Calculated properties

Task: estimate the DFT-PBEsol result for YLaSbAs (R3m, No. 160).
Answer: Debye characteristic temperature from elastic data 270.4 K

Task: estimate the DFT-PBEsol result for TaMg2N3 (C2/c, No. 15) (-0.75% uniaxial strain parallel to [010]).
Answer: m_e* 0.57 mₑ

Task: estimate the M05 result for Se (C2/c, No. 15).
Answer: calculated minimum vertical band gap 2.950 eV
In the lab, Se (P3221) shows a smallest direct gap of 1.95 eV (at an unstated temperature).

Q: What does DFT-r2SCAN give for Cu3Mn4LuO12 (Im-3, No. 204)?
A: The atomic volume is 9.5 Å3/atom.

Q: What does DFT-PBEsol give for CdNi2Pd (P4/mmm, No. 123)?
A: The D(E) averaged from about 0.2 eV below to about 0.2 eV above E_F is 1.062 states/eV per atom, the average electron speed at the Fermi level is 2.898 10⁵ m/s, the spin polarization P close to the Fermi level is -48.32 %, the shear modulus (VRH average) is 56.75 GPa, the Hill-averaged Young's modulus is 153.1 GPa and the elastic modulus C11 is 218.2 GPa.

Q: What does DFT-HSE06 give for CdZn4Lu6Si (Cmmm, No. 65)?
A: The atomic volume is 21.8 Å3/atom.

Task: estimate the MACE-MPA-0 (machine-learned potential) result for SnNb3O6 (P6322, No. 182).
Answer: bulk modulus B 146 GPa

Task: estimate the vdW-DF-C09 result for cubic perovskite PbCsCl3 (+1% equibiaxial strain in (001)).
Answer: E(ε) − E(0) 1.555 meV per atom and mean in-plane normal stress in the tension-positive convention 0.683 GPa

Task: estimate the DFT-r2SCAN result for Ni3Nb2Si4 (P-3m1, No. 164).
Answer: D(E) averaged from about 0.2 eV below to about 0.2 eV above E_F 0.364 states/eV per atom

Q: What does DFT-r2SCAN give for AgCu7 (Fm-3m)?
A: The formation enthalpy is 0.07 eV/atom.

Task: estimate the optB88-vdW+SOC result for Au2CoSn (F-43m).
Answer: D(E) averaged from about 0.2 eV below to about 0.2 eV above E_F 0.876 states/eV per atom, largest on-site spin moment 1.079 μB and magnitude of the largest atomic orbital magnetic moment 0.136 μB

Task: estimate the DFT-HSE06 result for AlIn5N4P2 (R3, No. 146).
Answer: calculated energy band gap 0.00 eV